Computed values

With DFT (r2SCAN), we obtain for Sb substituting for Si (next to 6 Si, 5 Ti and 1 W) in WTi3Si2Ge2 [Pm] (1 in 8) a unit-cell edge length a of 4.960 Å, a unit cell dimension b of 3.080 Å, a c-axis lattice parameter of 8.177 Å, a mean dopant-site bond length (CN = 12) of 2.899 Å and a per-atom volume change ΔV/V0 of 1.903 %.

With DFT-PBEsol, we obtain for a (112̄0)-oriented surface of TiTaC₂ [No. 166] (t_film = 7.7 Å) a surface formation energy of 3.82 J/m^2.

As measured, In0.5Ga0.5N (alloy, wurtzite, P63mc) has a band gap of 1.75 eV (film, 295 K, optical absorption). Calculations on InGaN2 [I-42d] with DFT (r2SCAN) yield a calculated minimum direct band gap of 0.646 eV.

Calculations on a 2D slab of FeS (iron(II) sulfide) with WC yield a work function Φ of 4.87 eV.

When SbSeI (Pnma) is measured, the optical gap is 1.63 eV (optical absorption). With optB88-vdW, we obtain for SbSeI (antimony selenoiodide) [No. 62] a calculated largest eigenvalue gap in the neighborhood of the Fermi level of 1.317 eV and a calculated highest occupied to lowest unoccupied eigenvalue gap of 1.317 eV.

In the lab, Si3N4 (amorphous) shows an electron affinity of 2.1 eV. Calculations on a (0001)-oriented surface of β-silicon nitride [No. 176] (t_film = 4.4 Å) with DFT-PBE yield an EA of 4.62 eV.

With DFT-PBEsol, we obtain for the v_{Sb}⁰ defect (site 1 of 2) in Ga₂AsSb [No. 160] (pure-element reservoirs, 32-atom supercell) a defect formation enthalpy ΔHf of 2.30 eV.

As measured, LiGaO2 (Pna21) has an optical gap of 5.6 eV (at an unstated temperature, on a sample made by ion exchange). Calculations on a (100)-oriented surface of β-lithium gallate (t_film = 8.1 Å) with DFT (LDA) yield a calculated E_gap of 1.94 eV.

With revTPSS, we obtain for a 2D slab of MgSn₅O₆ [No. 6] (1-layer) (remark: doubtful) an EA of 2.18 eV.

With vdW-DF, we obtain for the Sb_{Pt}⁰ defect in half-Heusler MgPtSb (pure-element reservoirs, 24-atom supercell) (remark: doubtful: it includes the strain energy of another functional's geometry) a defect formation enthalpy ΔHf of 3.00 eV.

With rev-vdW-DF2, we obtain for a sheet of WMoSe2Te2 [Pm] (2 layers) a calculated E_gap of 1.14 eV.

Calculations on the (100) surface of Cd2ZnTe3 [I-4m2] (9.1 Å film) with PBE+D3 yield an EA of 3.66 eV.

With MACE-MPA-0+D3(BJ) (machine-learned potential), we obtain for the N_{O} defect (site 2 of 4) in HfZrTi₂O₈ [No. 35] (1 in every 16 substituted) a substitutional energy of 4.57 eV.

Calculations on a 2D slab of SnO₂ (tin dioxide) with PBE+D3(BJ) yield an EA of 6.10 eV.

When MgSnO3 (phase not stated) is measured, the optical gap is 3.38 eV (film, direct allowed, spray-deposited from 1:1 Mg:Sn solution, annealed at 500 C, Tauc plot). With HSE06@PBE, we obtain for ilmenite-type magnesium metastannate [No. 148] a calculated E_gap of 4.15 eV.

Calculations on a (110)-oriented surface of TiNbRu₂ [No. 225] (t_film = 8.7 Å) with WC (remark: doubtful: it includes the strain energy of another functional's geometry) yield a surface formation energy of 2.36 J/m^2.

With DFT (LDA), we obtain for a 2D slab of TiSnS₂Se₂ [No. 6] (2 layers thick) (remark: doubtful) a work function Φ of 6.18 eV.

Calculations on a (110)-oriented surface of WAl₄ [No. 87] (t_film = 4.6 Å) with PET-OMat-S (machine-learned potential) yield a surface formation energy of 1.57 J/m^2.

With DFT-PBEsol, we obtain for a thin film exposing the (001) face of LiAg₂ (~14 Å thick ({0001} of the parent hexagonal lattice), outermost Ag replaced by Cd) an average DOS within approximately ±0.2 eV of the Fermi level of 0.378 states/eV per atom.

With DFT (r2SCAN), we obtain for the Sb_{Si} defect in Si₂N₂O (disilicon dinitride oxide) [No. 36] (1 in every 12 substituted) a unit-cell edge length a of 9.052 Å, a unit cell dimension b of 5.529 Å, a c-axis lattice parameter of 4.901 Å, a mean dopant-site bond length (CN = 4) of 2.033 Å and a per-atom volume change ΔV/V0 of 3.209 %.

Experiment gives SiO2 (amorphous) an ionisation energy of 9.4 eV. With PBE0@PBE, we obtain for a (0001)-oriented surface of alpha-quartz silica (t_film = 10.9 Å) an ionization potential (IP) of 10.13 eV.

Calculations on the Al_{Cu}⁰ defect (site 1 of 3) in η2-AlCu [No. 12] (calculated in a cell of 30 atoms) with PBEsol+D3(BJ) yield an average DOS within approximately ±0.4 eV of the Fermi level of 0.233 states/eV per atom.

With hybrid DFT (HSE06), we obtain for a (010)-oriented surface of Mg₂SnS₃ [No. 71] (t_film = 5.5 Å) a calculated minimum direct band gap of 3.121 eV.

Calculations on a (110)-oriented surface of PtAl₄ [No. 87] (t_film = 13.1 Å) with DFT-PBEsol yield a work function Φ of 4.44 eV.